First-principles data

Al3PAs2 (space group #156), lattice fixed to that of Ga3PAs2 by PBEsol => theoretical bandgap 1.21 eV
Ti3GeO8 (space group #65), +2.4% biaxial strain parallel to (010) by optB88-vdW => theoretical bandgap 1.33 eV
ordered ScPSe0.5S1.5Te, ultrathin sheet by PBEsol => theoretical bandgap 0.93 eV
AlBP2 (space group #12), +2% strain along the [010] axis, no transverse cell relaxation by LDA => theoretical bandgap 0.00 eV
Al6N5P (space group #156), (0001) plane strained biaxially by +2%, remaining dimensions unchanged by PBEsol => theoretical bandgap 0.00 eV
alpha-tungsten monoboride, -1% biaxial strain parallel to (001) by PBEsol => theoretical bandgap 0.00 eV [experiment: unstrained WB (I41/amd): band gap = 0 eV (a metal, no gap)]
AuC6 (space group #191), pressure: 9 GPa by PBEsol => theoretical bandgap 0.00 eV
InBSb2 (space group R3) by PBE+D3(BJ) => theoretical bandgap 0.00 eV
zinc metasilicate (space group #31) by HSE06 => theoretical bandgap 4.44 eV
Sc2BiAlO6 (space group #146) by GW (G0W0@PBE) => theoretical bandgap 3.70 eV
La3AgGeS7 (space group #173), +1% biaxial strain parallel to (0001) by HSE06@PBE => theoretical bandgap 3.40 eV [experiment: unstrained La3AgGeS7 (hexagonal, P63): band gap = 2.5 eV]
LiAgF4 (space group #14) by HSE06@PBE => theoretical bandgap 3.75 eV
calcium ruthenium trioxide (space group #140), lattice fixed to that of SrRuO3 by WC => theoretical bandgap 0.00 eV [experiment: unstrained CaRuO3 (Pnma): band gap = 0 eV (a metal, no gap)]
LaLuGeI2, sheet, +2.4% biaxial strain in its plane by PBEsol => theoretical bandgap 0.42 eV
YNbC2 (space group #166) by r2SCAN => theoretical bandgap 0.00 eV
ordered Sn0.5Ge0.5O2 (space group #65) by WC => theoretical bandgap 0.96 eV
ordered Hf0.5Zr0.25Ti0.25O2 (space group #65), -2.4% biaxial strain parallel to (010) by r2SCAN+rVV10 => theoretical bandgap 3.17 eV
ordered ZrGe0.5Si0.5O4 (space group #35), lattice fixed to that of Zr2TiSiO8 by PBE0 => theoretical bandgap 4.85 eV
ordered Ga0.5Al0.5Sb0.25As0.75 (space group #8), +2.25% biaxial strain parallel to (010) by HSE06@PBE => theoretical bandgap 0.75 eV
SrZn2Sb2 (space group #164) by LAK (remark: doubtful: so small a gap may close between the k-points) => theoretical bandgap 0.08 eV [experiment: band gap = 0.27 eV (polycrystal, thermal gap from the Seebeck maximum)]
Te2MoO9 (space group #123), lattice fixed to that of W2MoO9 by r2SCAN => theoretical bandgap 0.00 eV
ordered Hg0.25Mg0.75S (space group #156) by GW (G0W0@PBEsol) => theoretical bandgap 2.04 eV
PtWO4 (space group #13) by PBE (remark: doubtful) => theoretical bandgap 0.00 eV
W2MoO9 (space group #123) by MS2 (remark: doubtful: the gap is so narrow that the bands may be crossed or inverted) => theoretical bandgap 0.06 eV